In₂AlN₃ in P3m1 was studied in PBE0, where its calculated energy gap equals 1.8 eV.
CrAs in Pnma was studied in DFT (PBEsol), where its calculated energy gap equals 0.0 eV. Experiment gives it a band gap of 0 eV (MnP type, a metal, no gap).
rhombohedral aluminum carbide (+1.5% biaxial strain in the (11-20) plane) was studied in DFT (PBE), where its calculated energy gap equals 1.2 eV. In experiments on unstrained Al4C3 (R-3m), the band gap is 3.0 eV (approximate value).
A sheet of NbTe2 was studied in PBE+SOC, where its calculated energy gap equals 0.0 eV.
AlBSb2 in P3m1 was studied in PBE+D3, where its calculated energy gap equals 0.0 eV.
A sheet of PtZrSSe3 (-0.75% biaxial strain in its plane) was studied in DFT (PBEsol), where its calculated energy gap equals 0.5 eV.
Within HSE06@PBE, Ge₈SSe₃Te₄ in Pm (+0.8% uniaxial strain along [010]) is found to have a calculated energy gap of 0.7 eV.
MgZnSSe in P3m1 was studied in r2SCAN meta-GGA, where its calculated energy gap equals 2.3 eV.
Within mBJ, ordered GaAs₀.₇₅Sb₀.₂₅ in Cm (+1.5% biaxial strain in the (001) plane) is found to have a calculated energy gap of 0.7 eV. When GaAs0.75Sb0.25 (alloy, F-43m) is measured, the band gap is 1.08 eV (film, 300 K, photoemission).
PbSb2O6-type strontium metaantimonate in P3̄1m (-1.2% biaxial strain in the (0001) plane) was studied in RPBE+D3, where its calculated energy gap equals 3.2 eV. Experimentally, unstrained SrSb2O6 (P-31m) has a band gap of 5.0 eV (powder, optical).
TaAsI in P6̄m2 was studied in r2SCAN meta-GGA, where its calculated energy gap equals 0.0 eV.
antimony trisulfide in Pnma was studied in PBE+D3, where its calculated energy gap equals 1.2 eV. When Sb2S3 (Pnma) is measured, the band gap is 1.7 eV (antimonite).